Simulation summary

Q: What does r²SCAN give for Ca3Cu2Pb2As4 (calcium copper lead arsenide) (space group #164)?
A: The ΔHf is -0.8 eV per atom.

Measurements on BiScO3 (C2) find a volume of 13.73 Å³/atom (diffraction).
Task: estimate the r²SCAN result for monoclinic bismuth scandate.
Answer: average volume per atom 14 Å^3/atom

Task: estimate the RPBE result for the (201) surface plane of Y2Au2In intermetallic (space group #127).
Answer: RPBE adsorption energy of H -0.351 eV, *CO adsorption energy ΔE from RPBE -0.90 eV and RPBE-calculated ΔE_ads(H) − ΔE_ads(CO) 0.55 eV

Task: estimate the r2SCAN+rVV10 result for La2Al2Ge (lanthanum aluminum germanide) (space group #63).
Answer: bulk modulus B 69 GPa

Q: What does r²SCAN give for the (110) surface of Cs2K4Zn2O5 (space group P42/mnm)?
A: The surface energy per unit area is 0.4 J/m^2.

Q: What does r²SCAN give for the (100) surface of AgZnGaTe3 (space group Cm) (remark: may be polar)?
A: The surface energy per unit area is 0.4 J/m^2.

Q: What does HSE give for RaAl2O4 (space group P6322)?
A: The calculated VBM–CBM gap is 5.4 eV.

Q: What does the study of a defect (r2SCAN, against HSE06's band edges, with one trapped carrier's self-interaction removed) give for interstitial Ag in corundum-type Mg4Ta2O9 (space group P-3c1)?
A: The energy of formation of the defect with the Fermi energy at the gap centre, in the growth limit that favours it is 3.94 eV and the formation energy of interstitial Ag at mid-gap, referenced to elemental Ag is 3.94 eV.

Q: What does r²SCAN give for GdCrTeO6 (space group P-31c)?
A: The bulk modulus B is 159 GPa.

Q: What does r²SCAN give for the (110) surface plane of Rh2CdGa intermetallic (space group #123)?
A: The surface energy per unit area is 1.6 J/m^2.

Task: estimate the HSE06+D3 result for SnP2Se3S3 (space group #146).
Answer: net magnetization 0.0 μB per atom

Task: estimate the r²SCAN result for SrMg3Ga intermetallic (space group #11).
Answer: calculated VBM–CBM gap 0.0 eV